[HSE06@PBE] Ge3SiO8 (C2, #5): calculated electronic band gap = 5.77 eV
[HSE06@PBE] CdTeMoO6 (P-421m, #113), -3% biaxial strain parallel to (001): calculated electronic band gap = 4.35 eV [measured: unstrained CdTeMoO6 (tetragonal, P-421m): band gap = 3.59 eV]
[vdW-DF-cx] TiNbN2 (C2/m, #12), [010] axis strained by +1.5%, remaining dimensions unchanged: calculated electronic band gap = 0.00 eV
[GW (G₀W₀@PBEsol)] InAlP2 (P-4m2, #115), [001] axis strained by +2%, remaining dimensions unchanged: calculated electronic band gap = 2.13 eV [measured: Al0.5In0.5P (alloy, F-43m): smallest direct gap = 2.61 eV (film, 6e+17 carriers per cm³, p-type cladding layer in laser structure, photoreflectance)]
[GW (G₀W₀@PBE)] NaCl-type caesium bromide: calculated electronic band gap = 6.98 eV [measured: CsBr (Pm-3m): band gap = 7.3 eV]
[PBEsol+SOC] Hf4CN3 (Pm-3m, #221): calculated electronic band gap = 0.00 eV
[GGA-PBE] Mg2Sn2Se3Te3 (Cm, #8): calculated electronic band gap = 0.00 eV
[GGA-PBE] SrPbZr2O6 (Pmm2, #25): calculated electronic band gap = 3.33 eV
[PBE+D3(BJ)] H2Sb2HfO6 (P-3m1, #164), pressure: 3 GPa: calculated electronic band gap = 2.96 eV
[GGA-PBEsol] In2GaAlP4 (Cm, #8): calculated electronic band gap = 1.19 eV [measured: Al0.25Ga0.25In0.5P (alloy, F-43m): band gap = 2.25 eV (disordered alloy, at direct-indirect crossover composition)]
[PBE+D3] InAl2Sb3 (P3m1), -0.5% uniaxial strain along [0001]: calculated electronic band gap = 0.62 eV
[GGA-PBE] GaAlNP (Pmm2), -1% biaxial strain in the (001) plane: calculated electronic band gap = 0.00 eV
[BLYP] Ti3NbSi8 (Amm2, #38): calculated electronic band gap = 0.00 eV
[SCAN] GeSb2Te4 (R3m): calculated electronic band gap = 0.21 eV
[optB86b-vdW] Zr2TiPdSi4 (Pm, #6), +1.5% [001] uniaxial strain: calculated electronic band gap = 0.00 eV
[WC] GaTe, sheet, +3% uniaxial strain in its plane, at right angles to a shortest lattice vector: calculated electronic band gap = 1.22 eV
[GGA-PBE] AgCuAl (I4mm, #107): calculated electronic band gap = 0.00 eV
[HSE] GeSi2O6 (C2, #5), -1.2% biaxial strain parallel to (001): calculated electronic band gap = 6.78 eV
[r²SCAN] CrMnO4 (Cmmm), at 10 GPa: calculated electronic band gap = 0.00 eV
[r²SCAN] fluorite-type Al2Cu (Fm-3m, #225), -2% biaxial strain parallel to (001): calculated electronic band gap = 0.00 eV [measured: unstrained Al2Cu (Al2Cu type, I4/mcm): band gap = 0 eV (a metal, no gap)]
[PW91] PbSiGe2 (P-4m2, #115), [110] axis strained by +1%, remaining dimensions unchanged: calculated electronic band gap = 0.00 eV
[GGA-PBE] ZrTi3Si4 (Pm, #6): calculated electronic band gap = 0.00 eV
[GLLB-SC] cuprite (red copper oxide), +0.8% biaxial strain parallel to (110): calculated electronic band gap = 0.95 eV [measured: unstrained Cu2O (Pn-3m): band gap = 2.0 eV (0 K)]
[GGA-PBEsol] RhCo (Pm, #6): calculated electronic band gap = 0.00 eV